First-principles data

According to r²SCANh, ScGaN2 (space group C2) (on the lattice of ScInN2) has a calculated Eg (direct) of 2.160 eV.
At the HSE06@PBE level, C2SiN4 (space group Cc) shows a calculated Eg (direct) of 3.107 eV.
At the GW (G0W0@PBE) level, ScInN2 (space group P4/mmm) shows a calculated Eg (direct) of 1.479 eV.
According to HSE06@PBE, NaAlTe2 (space group I4/mcm) (-1.5% biaxial strain in the (001) plane) has a calculated Eg (direct) of 1.892 eV.
According to PBE0, HfTiO4 (space group I4_1/amd) (on the lattice of HfSiO4) has a calculated Eg (direct) of 6.514 eV.
According to HSEsol, YSc2Al2N5 (space group R3m) has a calculated Eg (direct) of 2.355 eV.
Experimentally, Se (P3121) has a smallest direct gap of 1.95 eV (at an unstated temperature). According to DFT (PBEsol), Se (space group P3_121) has a calculated Eg (direct) of 0.426 eV.
At the DFT (PBEsol) level, YScO3 (space group P2/m) shows a calculated Eg (direct) of 3.987 eV.
According to HSE06@PBE, In2GaP2As (space group Imm2) has a calculated Eg (direct) of 0.807 eV.
At the HSE06@PBE level, vacancy-ordered double perovskite Cs2PdCl6 (space group Fm-3m) (on the lattice of Cs2PdBr6) shows a calculated Eg (direct) of 2.871 eV.
According to r2SCAN meta-GGA, MgCdAl4O8 (space group F-43m) has a calculated Eg (direct) of 4.283 eV.
At the HSE06 hybrid DFT level, Ag5Ti2F13 (space group C2/m) (+0.5% biaxial strain in the (001) plane) shows a calculated Eg (direct) of 3.602 eV.
At the HSE06@PBE level, GeSi5C6 (space group P3m1) (on the lattice of SnSi5C6) shows a calculated Eg (direct) of 4.125 eV.
Measurements on In3AlP4 (alloy, P63mc) find a band gap of 2.05 eV (nanostructure, 300 K, cathodoluminescence). At the HSE06@PBE level, In3AlP4 (space group Amm2) shows a calculated Eg (direct) of 1.634 eV.
According to HSE03, Sc2InAlO6 (space group R3) (+2% biaxial strain in the (0001) plane) has a calculated Eg (direct) of 4.397 eV.
As measured, CaCd2P2 (P-3m1) has a band gap of 1.58 eV (powder, photoluminescence). At the B3LYP level, CaCd2P2 (space group P-3m1) shows a calculated Eg (direct) of 2.195 eV.
When unstrained InGaO3 (β-Ga2O3 type, C2/m) is measured, the band gap is 3.3 eV (approximate). At the AM05 level, InGaO3 (space group Cm) (+1.5% biaxial strain in the (100) plane) shows a calculated Eg (direct) of 0.875 eV.
At the WC level, TaVO5 (space group Pmn2_1) (+1.6% biaxial strain in the (010) plane) shows a calculated Eg (direct) of 1.658 eV.
At the r2SCAN meta-GGA level, AgCuO (space group Cmme) (at 2.5 GPa) shows a calculated Eg (direct) of 0.733 eV.
At the DFT (PBE) level, cubic SrZrO3 (space group Pm-3m) shows a calculated Eg (direct) of 3.641 eV.
Measurements on LiF (Fm-3m) at ambient pressure find an optical gap of 12.61 eV (at an unstated temperature). According to PBE0@PBE, LiF (space group Fm-3m) (at 7.5 GPa) has a calculated Eg (direct) of 13.31 eV.
At the PBE0 level, ScGe2SbS5 (space group P3m1) shows a calculated Eg (direct) of 1.758 eV.
At the RPBE+D3 level, Sn2CO6 (space group C222) shows a calculated Eg (direct) of 1.731 eV.
At the DFT (PBE) level, W2MoO9 (space group Cmmm) shows a calculated Eg (direct) of 1.007 eV.
According to r2SCAN meta-GGA, SiGeO4 (space group P2_1) (+3% biaxial strain in the (001) plane) has a calculated Eg (direct) of 4.883 eV.
According to HSE06@PBE, a 2D form of SnS2 (+4.5% biaxial strain in its plane) has a calculated Eg (direct) of 2.618 eV.
As measured, ZnIn2S4 (hexagonal, P63mc) has a band gap of 2.4 eV (powder, UV-vis diffuse reflectance). At the DFT (PBEsol) level, cubic ZnIn2S4 (space group Fd-3m) shows a calculated Eg (direct) of 1.383 eV.
When WO3 (P21/c) is measured, the smallest direct gap is 3.5 eV (direct optical gap, photoelectrochemical). According to PBE0@PBE, hexagonal WO3 (space group P6/mmm) has a calculated Eg (direct) of 3.515 eV.
According to HSE06 hybrid DFT, Li3LaPSb (space group P3m1) (on the lattice of Li3LaPAs) has a calculated Eg (direct) of 1.154 eV.
According to HSE06@PBE, GaAlN2 (space group P3m1) (+1% uniaxial strain along [1-100]) has a calculated Eg (direct) of 3.810 eV.
At the GW (G0W0@PBE) level, ScAlO3 (space group R3c) shows a calculated Eg (direct) of 7.473 eV.
At the DFT (PBEsol) level, CaCO3 (space group Pnma) (+1.6% biaxial strain in the (001) plane, other dimensions held) shows a calculated Eg (direct) of 4.788 eV.